HSE predicts that Cl2Hg3Se2 in I2_13 has a theoretical band gap of 2.9 eV. Experiment gives Cl2Hg3Se2 (I213) a band gap of 3.2 eV (diffuse reflectance).
r²SCAN predicts that AuGa2Zr2 in C2/m has a theoretical band gap of 0.0 eV.
HSE gives C9H12CuN4O6 in P-1 a theoretical band gap of 4.0 eV.
HSE gives Cr4OF11 in P1 a theoretical band gap of 2.7 eV.
HSE predicts that CoCsOsP2 in I-4m2 has a theoretical band gap of 0.0 eV.
HSE gives ClF4Na in I-4m2 a theoretical band gap of 5.6 eV.
r2SCAN+rVV10 predicts that LaCePt2Sb2 in P3m1 has a theoretical band gap of 0.0 eV.
HSE gives O8RuTlV2 in C2/m a theoretical band gap of 1.9 eV.
HSE predicts that Cr5NaS8 in Cm has a theoretical band gap of 2.1 eV.
HSE predicts that AsRu2Sb3 in Pm has a theoretical band gap of 0.4 eV.
HSE predicts that NO2ReSr in Pmma has a theoretical band gap of 0.0 eV.
HSE gives BiCl6CsV in P312 a theoretical band gap of 3.2 eV.
HSE gives CFO3RbSr in P-6m2 a theoretical band gap of 6.0 eV.
HSE predicts that Br9Hf2Rb in P2/c has a theoretical band gap of 4.1 eV.
r²SCAN gives AgBa2NaO4 in P4/mmm a theoretical band gap of 1.2 eV.
HSE predicts that O12P4W in C2/c has a theoretical band gap of 2.1 eV.
HSE gives Gd2W3O12 in Pbcn a theoretical band gap of 6.2 eV.
HSE predicts that La2O7Si2 in P2_1/c has a theoretical band gap of 6.3 eV.
r²SCAN gives AcNO4 in Pmmn a theoretical band gap of 2.9 eV.
HSE predicts that BaBiCuSe3 in P2_1/m has a theoretical band gap of 1.5 eV.
HSE gives CsO9S2V in P2_1/c a theoretical band gap of 3.3 eV.
HSE predicts that BiCaO5Ti in P2_1/c has a theoretical band gap of 0.0 eV.
r²SCAN gives AgSnSr in Imm2 a theoretical band gap of 0.0 eV.
r²SCAN predicts that Fe3Sn2 in Pnma has a theoretical band gap of 0.0 eV.
HSE gives Ba2BiKO5 in Immm a theoretical band gap of 3.0 eV.
r²SCAN gives HfLi3Se6V2 in C2/m a theoretical band gap of 0.4 eV.
HSE gives Ce3Rb4S8Sc in R-3m a theoretical band gap of 2.8 eV.
HSE predicts that AsS5Sc7 in Cmcm has a theoretical band gap of 0.0 eV.
HSE predicts that NaS4ScSi in P2_1/m has a theoretical band gap of 2.9 eV.
HSE predicts that Co3O8Ti in P6_3mc has a theoretical band gap of 2.6 eV.
HSE predicts that AuI4K in P2_1/c has a theoretical band gap of 0.9 eV.
HSE predicts that MgP8N14 in Cmcm has a theoretical band gap of 5.3 eV.